Computed values

[DFT-PBEsol] AgInSe2 [C2/m]: calculated energy band gap = 0.0 eV; vs measured: AgInSe2 (chalcopyrite, I-42d): band gap = 1.24 eV (direct)
[DFT-r2SCAN] V-Cu compound V3Cu2 [No. 139], Pd on the Cu site (Pd_Cu), sublattice concentration 1/10: cell parameter a = 3.018 Å, lattice constant c = 13.92 Å, ⟨d⟩ from the doped site to its 14 NNs = 2.735 Å, change in average atomic volume = 1.064 %
[DFT (LDA)] ordered In0.2Ga0.8As0.4Sb0.6 [No. 160], Se on the Sb site (Se_Sb) (site 3 of 3), sublattice concentration 1/9: D(E) averaged from about 0.4 eV below to about 0.4 eV above EF = 0.143 states/eV per atom
[DFT-HSE06] La2W2O9 (lanthanum tungsten oxide) [No. 2], K on the W site (K_W) (5-fold site), sublattice concentration 1/4 (remark: doubtful): calculated max. energy gap near EF = 2.180 eV
[HISS] Sc6IrAg5 [C2/m], neutral Ag vacancy (site 1 of 3), 36-atom cell: D(E) averaged from about 0.4 eV below to about 0.4 eV above EF = 0.526 states/eV per atom
[HISS+SOC] PtPb2 [I4/mcm], (100) surface, 13.9 Å film (remark: doubtful: it includes the strain energy of another functional's geometry): E_surf = 0.3 J/m²
[DFT-r2SCAN] Sr-Mg-Zn compound Sr4Mg3Zn2 [No. 12], (110) surface, film thickness 12.8 Å: D(E) averaged from about 0.2 eV below to about 0.2 eV above EF = 0.864 states/eV per atom
[DFT-r2SCAN] ordered Al0.25In0.75As0.25Sb0.75 [No. 8]: directionally averaged hole effective mass (harmonic mean) = 0.077 m_0, Voigt–Reuss–Hill shear modulus = 26.46 GPa, modulus of elasticity (Hill average) = 67.42 GPa, In4AsSb3–Al4AsSb3 mixing energy (I-42m endmembers as reference) = 2.332 meV atom⁻¹, νH = 0.274, HV (empirical estimate) = 3.995 GPa
[DFT-HSE06] Hf-Pd compound Hf3Pd4 [No. 148]: D(E) averaged from about 0.4 eV below to about 0.4 eV above EF = 0.440 states/eV per atom
[r2SCAN+rVV10] 4H(a)-TaSe2, 2D slab, 1-layer-thick film: work function φ = 5.6 eV; vs measured: TaSe2 (P63/mmc): work function = 5.5 eV (film, 4 layers, in-situ ultraviolet photoemission)
[DFT-HSE06] B6 Ba2 O12 Pb1 [No. 148], neutral Ba monovacancy (V_Ba), vs. pure elements, 42 atoms/cell: defect formation enthalpy ΔHf = 7.9 eV
[DFT-HSE06] PbFe2HfO6 (lead iron hafnium oxide) [No. 38], H on the O site (H_O) (next to 1 Fe and 1 Hf), 5.56% H-doped (remark: not the ground state): calculated max. energy gap near EF = 1.970 eV, calculated gap between the highest occupied and lowest unoccupied levels = 1.970 eV, total spin magnetic moment of the cell = 29 μB, max. atomic spin moment ms = 3.967 μB
[MACE-MPA-0 (machine-learned potential)] ordered Sr0.8Ca0.2Te [No. 139]: formation energy = -1.7 eV atom⁻¹
[MACE-MPA-0 (machine-learned potential)] Au3Sn3Bi2Sb (gold tin bismuth antimonide) [No. 1]: formation energy = -0.1 eV atom⁻¹
[DFT-r2SCAN] CsScMnBr6 [P312], (11-20) surface, 13.6 Å film: E_surf = 0.2 J/m²
[rVV10] Sc3S4 (scandium sulfide) [No. 2], Cl on the S site (Cl_S) (4-fold site), sublattice concentration 1/16: D(E) averaged from about 0.4 eV below to about 0.4 eV above EF = 0.368 states/eV per atom
[EAM (force field)] TiTaMo2 [P4mm]: Voigt–Reuss–Hill shear modulus = 85.18 GPa, modulus of elasticity (Hill average) = 223.6 GPa, elastic modulus C11 = 292.9 GPa, elastic modulus C12 = 155.4 GPa, elastic modulus C13 = 154.3 GPa, elastic modulus C33 = 276.6 GPa
[DFT-PBEsol] Ca2SnO4 (calcium tin oxide) [No. 74], Bi on the Sn site (Bi_Sn), sublattice concentration 1/4 (remark: doubtful): total spin magnetic moment of the cell = 0.330 μB, max. atomic spin moment ms = 0.047 μB
[r2SCAN+SOC] Ta3Mo5 [P4/mmm], neutral Ta vacancy (site 2 of 2), 32-atom cell, Ta-rich: defect formation enthalpy ΔHf = 5.0 eV
[r2SCAN+D3(BJ)] Pd2S3 (palladium sulfide) [No. 59], 2D slab, 1-layer-thick film: electron affinity χ = 4.6 eV
[rVV10] ordered Cr2Mo0.5W0.5S2Se4 [No. 8] (remark: doubtful): average bond length from Mo to its 6 closest atoms = 2.447 Å, average bond length from W to its 6 closest atoms = 2.443 Å
[DFT-r2SCAN] Au-Sn-Bi compound Au2SnBi [No. 187], (11-20) surface, film thickness 6.7 Å: D(E) averaged from about 0.2 eV below to about 0.2 eV above EF = 0.462 states/eV per atom
[DFT (LDA)] MgAgSn [F-43m], (110) surface, 4.6 Å film: work function φ = 4.4 eV
[PBEsol+U] SrNiF6 (strontium nickel fluoride) [No. 166], (11-20) surface, film thickness 7.1 Å: E_surf = 0.3 J/m²
[HISS] O8 P2 Sr1 V1 [No. 12], neutral Sr monovacancy (v_Sr), 48-atom supercell: calculated gap between the highest occupied and lowest unoccupied levels = 2.107 eV, total spin magnetic moment of the cell = 2 μB, max. atomic spin moment ms = 0.832 μB
[DFT-r2SCAN] ordered Rb0.4Na0.6Br(010) slab [No. 12], film thickness 8.9 Å: E_surf = 0.3 J/m²
[r2SCAN+D3(BJ)] CsSrF3 (cesium strontium fluoride) [No. 167], neutral F monovacancy (V_F), vs. pure elements, 30 atoms/cell: defect formation enthalpy ΔHf = 6.6 eV
[PET-OMAD-S (machine-learned potential)] Sr-Mg-La-In compound SrMgLaIn [No. 216], (110) surface, film thickness 5.6 Å: E_surf = 0.5 J/m²
[DFT-HSE06] C40 CrSi2 [No. 180], Sn on the Cr site (Sn_Cr), sublattice concentration 1/9: calculated gap between the highest occupied and lowest unoccupied levels = 0.000 eV
[DFT-r2SCAN] Ba2TiSnO6 (barium titanium tin oxide) [No. 225]: formation energy = -3.0 eV atom⁻¹
[DFT-PBEsol] AgRh5Se8 (silver rhodium selenide) [No. 119]: D(E) averaged from about 0.4 eV below to about 0.4 eV above EF = 0.538 states/eV per atom
[optB88-vdW] ordered Hf0.5Ti0.5N(11-20) slab [No. 194], film thickness 7.7 Å: D(E) averaged from about 0.2 eV below to about 0.2 eV above EF = 0.432 states/eV per atom